Formula	Space group	System	Method	Remark	Result	measured
altaite (PbTe)	-	-	LDA	-	volume per atom 32.3 Å3/atom	volume 29.18 Å³/atom (diffraction)
Cu4In3AlO8	No. 10	at 2 GPa	PBEsol	-	electron band mass 0.51 m0	-
RhCu	Pm-3m	-	PBEsol	-	ρ_calc 10.97 g/cc; ⟨dNN⟩ 2.539 Å; lattice parameter a 2.931 Å; mean bond length between the Rh site and its 8 nearest neighbours 2.539 Å	-
YP	No. 216	-	PBEsol	-	G_Hill 6.43 GPa; Hill Young's modulus EH 18.61 GPa; ΔE relative to the B1 phase 640.7 meV atom⁻¹; polycrystalline Poisson's ratio ν (Hill average) 0.447; longitudinal sound speed in the polycrystalline material 4.521 km s⁻¹	-
Li2MnO2F	No. 9	+2% biaxial strain in the (001) plane	PBEsol	-	magnetic moment 0.67 μB per atom	-
HfMoZrNbO8	P2	-	LDA	-	heat of formation -3.21 eV atom⁻¹	-
RuCo2NiSi8	Pmmm	+1.5% biaxial strain in the (001) plane	r2SCAN	-	lattice parameter a 3.809 Å; unit-cell parameter b 5.648 Å; lattice parameter c 7.442 Å; ρ_calc 5.209 g/cc; ⟨dNN⟩ 2.322 Å; min. Ru–1NN distance 2.428 Å	-
Cu2Te	Fm-3m	-	PW91+SOC	doubtful	density of states within about 0.2 eV of the Fermi energy 0.051 states/eV per atom	-
In3Ga5Se6S2	No. 156	-	r2SCAN+D4	-	mh* (harmonic average over directions) 0.352 m0	-
Pb2HgSe3	No. 71	-	PBE	doubtful	density of states within about 0.2 eV of the Fermi energy 0.105 states/eV per atom	-
Ga5AlP6	No. 6	-	LDA	doubtful	electron band mass 0.19 m0	-
HfZr2SiO8	No. 115	on the lattice of HfZr2TiO8	PBE	-	calculated direct gap Eg,dir 1.375 eV	-
InVC2	No. 156	P3m1 order with 40% unlike pairs	SevenNet-l3i5 (machine-learned potential)	doubtful: a label or description may not fit the structure that was computed	heat of formation 0.64 eV atom⁻¹	-
CuInAsCl	No. 24	+1% biaxial strain in the (100) plane	PBEsol	-	lattice parameter a 5.768 Å; unit-cell parameter b 6.158 Å; lattice parameter c 10.93 Å; ρ_calc 4.939 g/cc; ⟨dNN⟩ 2.413 Å; min. Cu–1NN distance 2.329 Å	-
Mg2CdZnO4	No. 99	-	LDA	-	calculated energy band gap 0.34 eV	-
ErFeNiSn3	No. 139	-	PBE	-	heat of formation -0.22 eV atom⁻¹	-
MoSe2	-	two-dimensional crystal	PBE0@PBE	-	ionization energy 5.79 eV	-
Rh2P	No. 62	on the lattice of Co2P	PBEsol	-	⟨dNN⟩ 2.152 Å; average distance from the Rh site to its first coordination shell 2.510 Å	-
CoNiCu2	No. 156	-3% biaxial strain in the (0001) plane	PBE	-	lattice parameter a 2.439 Å; lattice parameter c 8.504 Å; ρ_calc 9.271 g/cc; ⟨dNN⟩ 2.439 Å; min. Ni–1NN distance 2.439 Å; first-shell Ni bond distance (max.) 2.565 Å	-
Cd3SSe2	No. 156	-	PBE	-	volume per atom 28.5 Å3/atom	-
ZrBrCl	P4/nmm	-	TPSS	doubtful: it includes the strain energy of another functional's geometry	heat of formation -0.88 eV atom⁻¹	-
Fe2PtNi9	No. 123	-	PBE	-	volume per atom 11.5 Å3/atom	-
K4ZnP2	R-3m	+1% biaxial strain in the (0001) plane	revPBE	-	volume per atom 36.1 Å3/atom	unstrained K4ZnP2 (R-3m): volume 34.53 Å³/atom (diffraction)
CdAs	No. 225	-	optB86b-vdW	doubtful: it includes the strain energy of another functional's geometry	heat of formation 0.12 eV atom⁻¹	-